PW91 predicts that Ag2ZnSiS4 in I-42m (remark: doubtful: it includes the strain energy of another functional's geometry) has an enthalpy of formation of -0.48 eV per atom.

GFN1-xTB (tight binding) predicts that 15R-silicon carbide (+1.5% biaxial strain in the (0001) plane) has a cell volume per atom of 11.6 Å³ per atom. Experiment gives unstrained SiC (P3m1) a volume of 10.35 Å³/atom (diffraction).

PBE predicts that Ti4CN3 in C2/m has a N(E) within ~0.2 eV of E_F of 0.380 states/eV per atom.

PET-OMAD-S (machine-learned potential) predicts that Pb2SnTiO6 in #38 has a cell volume per atom of 13.1 Å³ per atom.

r2SCAN predicts that LiNb2O5 in #65 (+1.5% uniaxial strain along [010]) has a cell volume per atom of 12.3 Å³ per atom.

PBE gives HfS in P63mc a density of 8.421 g/cm³, a mean distance to the closest neighbouring atom of 2.476 Å, a cell length a of 3.429 Å, a unit-cell parameter c of 8.153 Å and a min. NN distance for Hf of 2.476 Å.

LDA gives In2Te2S in R3m (remark: doubtful: it includes the strain energy of another functional's geometry) an enthalpy of formation of -0.32 eV per atom.

PBEsol gives HfZrTi2Se8 in #25 (+2% biaxial strain in the (001) plane) a cell length a of 5.274 Å, a b of 5.276 Å, a unit-cell parameter c of 10.38 Å, a density of 5.736 g/cm³, a mean distance to the closest neighbouring atom of 2.547 Å and a d_min(Se–first shell) of 2.454 Å.

GLLB-SC gives MgCdTe2 in R3m (-3% biaxial strain in the (0001) plane, other dimensions held) a hole effective mass m_h* harmonically averaged over directions of 0.316 mₑ.

LDA (VWN) predicts that AgZn3 in P-6m2 (+1.2% biaxial strain in the (0001) plane) (remark: doubtful) has a N(E) within ~0.2 eV of E_F of 0.225 states/eV per atom and a mean carrier speed at the Fermi energy of 11.81 10⁵ m/s.

PBEsol predicts that RuGe in Pm-3m (-1.2% uniaxial strain along [001]) has a strain-induced change in total energy of 2.373 meV atom⁻¹ and an axial stress under uniaxial loading (tensile positive) of -4.654 GPa.

SevenNet-l3i5 (machine-learned potential) gives scandium tantalate in #36 a lowest zone-center optical phonon frequency (negative if imaginary) of 28.49 cm-1.